DFT results

- PtZr2S3Se3 in R3, constrained to the HfZr2S3Se3 lattice: HSE06+D3(BJ) calculated band gap 1.7 eV
- La4Ag3Au in P4/mmm, under an applied pressure of 1 GPa: r2SCAN density of states within about 0.2 eV of the Fermi level 0.890 states/eV per atom
- Zr2Co2Cu in C2/c: HISS volume 15 Å³ per atom
- MnS2 in P63mc, biaxially strained by -3.6% in the (0001) plane: LDA (remark: doubtful) volume 15 Å³ per atom [measured: unstrained MnS2 (Pa-3): volume 18.76 Å³/atom (diffraction)]
- BaAl2ZrO6 in R32, under an applied pressure of 6 GPa: PBEsol hole mass (harmonic mean over directions) 1.001 m_e
- 1T-PdSe2, relaxed from the octahedral 1T phase: BLYP (remark: doubtful: it includes the strain energy of another functional's geometry) energy relative to the Pnnm structure -12.88 meV/atom
- YCoRuGe2 in I-4m2: MACE-MPA-0 (machine-learned potential) volume 17 Å³ per atom
- La2PdMgSb2O2 in P-4m2: MACE-MPA-0 (machine-learned potential) elastic constant C44 32.12 GPa, Poisson's ratio (Hill average) 0.329, longitudinal speed of sound in a polycrystal 4.189 km/s, transverse speed of sound in a polycrystal 2.115 km/s, elastic Debye temperature 254.5 K
- Ta2WO8 in Cm: LDA density of states within about 0.4 eV of the Fermi level 0.068 states/eV per atom
- Ti2Ag5 in I4/mmm: r2SCAN density of states within about 0.2 eV of the Fermi level 0.428 states/eV per atom
- C7H5Br2NO2 in P-1: HSE06+D3(BJ) (remark: doubtful) mean electron mass 4.94 electron masses
- β-SnSe in Cmcm: PET-OMAD-S (machine-learned potential) (remark: doubtful: it includes the strain energy of another functional's geometry) energy of formation -0.4 eV per atom [measured: formation enthalpy -94.5 kJ/mol (β, 298 K)]